First-principles data

At the GGA-PBEsol level, ordered Mg₀.₅Zn₀.₅O (space group R3m) (pressurized to 0.5 GPa) shows a static dielectric constant κ of 7.5.
When unstrained MgSiO3 (Pbca) is measured, the volume is 10.39 Å³/atom (diffraction). According to revPBE, MgSiO3 (space group R3c) (-1.6% uniaxial strain along [1-100]) has an average volume per atom of 8.7 A^3/atom.
At the r²SCAN level, Na2Co3PdO6 (space group C2/m) shows a computed k-mesh bandgap (can be wider than the actual bandgap, values under 0.1 eV given as 0) of 0.71 eV.
According to GGA-PBE, Hf3TiB4 (space group Cmmm) (on the lattice of Hf3TiC4) has a mean density of states in a window of roughly ±0.2 eV centred on EF of 0.464 states/eV per atom.
According to GGA-PBE, CaPdCoP₂ (space group I4̄m2) has a magnetization M of 0.00 μ_B/atom.
At the PET-MAD-S 1.6+D3(BJ) (machine-learned potential) level, Sr2ZrTiO6 (space group I4/m) (-1.5% uniaxial strain along [110]) shows an average volume per atom of 12.6 A^3/atom.
At the GGA-PBE level, CdMn3Te4 (space group P-3m1) (+3% uniaxial strain along [11-20]) (remark: not the ground state) shows a mean density of states in a window of roughly ±0.2 eV centred on EF of 0.560 states/eV per atom, a degree of spin polarisation around EF of 19.84 %, a maximum spin magnetic moment on a single atom of 3.988 μ_B, a strain energy Es of 2.616 meV/atom and a uniaxial normal stress (compression negative) of 1.193 GPa.
At the GGA-PBE level, ordered Ge₀.₂₅Si₀.₇₅O₂ (space group P3) (-1% isotropic strain within the (101̄0) plane) shows a half-trace of the in-plane stress tensor (compression negative) of -1.658 GPa.